DFT results

Sr2HfS4 (Pbam); DFT-r2SCAN; calculated band gap 1.87 eV
LuMoN2 (R-3m); PET-OMAD-S (machine-learned potential); formation energy -1.10 eV/atom
CdHg3Zn4Se8 (P3m1); DFT-PBEsol (remark: without LO-TO splitting); highest zone-center phonon 226 cm-1
zinc nitride fluoride (Zn2NF) (Fd-3m); PET-MAD-S 1.6 (machine-learned potential); volume 10.9 Å³/atom
Mg2Zn3SSe4 (R3m), +3% biaxial strain parallel to (10-10), zero out-of-plane strain; DFT-r2SCAN; mean distance to the nearest neighbour 2.487 Å; shortest distance from Zn to its first shell of neighbours 2.376 Å; longest distance from Zn to its first shell of neighbours 2.526 Å
CuAuInAlTe4 (I-4), (110) biaxial strain, ε = -1.6%; DFT-HSE06; calculated smallest direct gap 0.743 eV; energy relative to the unstrained cell 4.541 meV/atom; mean in-plane stress, positive in tension -1.514 GPa
Ni7AlGe2 (I4/mmm), +1.5% biaxial strain in the (001) plane; DFT-r2SCAN; strain normal to the (001) plane -2.035 %
Co2Pt2Ni (Imm2), -1.5% biaxial strain in the (001) plane; DFT-r2SCAN; magnetic moment 1.06 μB/atom
PbH3Br (Cmc21), under 7.5 GPa; HSE06+D3 (remark: doubtful); hole mass (harmonic mean over directions) 0.644 m_e
Na3V2MnO6 (P-1); PBE+U; formation energy -2.23 eV/atom
ZrAuGa (P-6m2); OFR2; volume 18.1 Å³/atom
Cs4InCuAs2 (C2/m); DFT-HSE06 (remark: doubtful: it includes the strain energy of another functional's geometry); formation energy -0.22 eV/atom
C6H3Cl2NO2 (P21/m); r²SCAN+D3(BJ) (remark: doubtful); hole mass (harmonic mean over directions) 4.589 m_e
Ga4AlAs3Sb2 (Imm2), under 1 GPa; MACE-MPA-0 (machine-learned potential); volume 25.5 Å³/atom
ordered SnSe0.25S0.75 (P-1); DFT-HSE06; calculated band gap 0.67 eV [lab value: SnSe0.25S0.75 (alloy, orthorhombic, Pnma): smallest direct gap = 1.2 eV (film, UV-Vis transmission)]
Mn13CoIr2 (P4/mmm); DFT-r2SCAN (remark: doubtful: it relaxed to a cell whose proportions differ from the given one's by over 8%); density of states within about 0.4 eV of the Fermi level 0.711 states/eV per atom; spin polarisation near the Fermi level -37.99 %; elastic constant C11 226.9 GPa; elastic constant C12 -20.67 GPa; elastic constant C13 67.40 GPa; elastic constant C33 142.6 GPa